Highest zone-center phonon (calculated without LO-TO splitting): theory against experiment

KNH2 (P21/m)
- calculated, r²SCAN: 3440 cm⁻¹
- calculated, r2SCAN+rVV10: 3434 cm⁻¹
- calculated, GGA-PBEsol: 3343 cm⁻¹
- calculated, r2SCAN+D4: 3431 cm⁻¹
- calculated, AM05: 3350 cm⁻¹
- experiment: 3253 cm⁻¹ (powder, 295 K, ATR FT-IR)

rock-salt MgS (Fm-3m)
- calculated, GGA-PBEsol: 244.5 cm⁻¹
- calculated, r2SCANh: 237 cm⁻¹
- calculated, revTPSS: 239 cm⁻¹
- calculated, PET-MAD, harmonic, on a structure that the potential relaxed and DFT didn't: 241 cm⁻¹
- calculated, DFT-LDA: 252.4 cm⁻¹
- calculated, LAK: 222 cm⁻¹
- calculated, r2SCAN+D4: 244 cm⁻¹
- calculated, r2SCAN+D3(BJ)-ATM: 247.1 cm⁻¹
- experiment: 240 cm⁻¹ (infrared spectroscopy)

KTaO3 (Pm-3m)
- calculated, r2SCAN+D4: 535 cm⁻¹
- calculated, BEEF-vdW: 496 cm⁻¹
- calculated, PBE0: 529 cm⁻¹
- calculated, HSE: 528 cm⁻¹
- calculated, vdW-DF2: 502 cm⁻¹
- calculated, GGA-PBE: 506.1 cm⁻¹
- calculated, DFT-LDA: 563.3 cm⁻¹
- calculated, GGA-PBEsol: 532.7 cm⁻¹
- experiment: 838 cm⁻¹ (cubic perovskite, 232 K, infrared reflectance)

orthorhombic DyMnO3
- calculated, r2SCAN+U: 625 cm⁻¹
- experiment: 613.5 cm⁻¹ (single crystal, polarized micro-Raman at room temperature)

C6Cl4O2 (P21/c)
- calculated, rVV10: 1631 cm⁻¹
- calculated, HSE06+D3(BJ): 1781 cm⁻¹
- calculated, SevenNet-l3i5+D3(BJ) (machine-learned potential): 1721 cm⁻¹
- calculated, r2SCAN+D3(BJ): 1714 cm⁻¹
- experiment: 1690 cm⁻¹ (powder, FTIR absorption)

zircon-type HfSiO4
- calculated, r2SCAN+rVV10: 1033 cm⁻¹
- calculated, r2SCANh: 1038 cm⁻¹
- calculated, r²SCAN: 1026 cm⁻¹
- calculated, PBE0: 1030 cm⁻¹
- calculated, GGA-PBE: 978.9 cm⁻¹
- calculated, GGA-PBEsol: 1017 cm⁻¹
- calculated, HSE: 1030 cm⁻¹
- calculated, PBEsol+SOC: 1007 cm⁻¹
- experiment: 1022 cm⁻¹ (powder, Raman spectroscopy)
- experiment: 1018 cm⁻¹ (Raman spectroscopy)

La3WO6Cl3 (P63/m)
- calculated, r²SCAN: 776 cm⁻¹
- experiment: 777 cm⁻¹ (Raman)

Gd2CuO4 (I4/mmm)
- calculated, r2SCAN+U: 562 cm⁻¹
- experiment: 545 cm⁻¹ (single crystal, 300 K, infrared reflectance)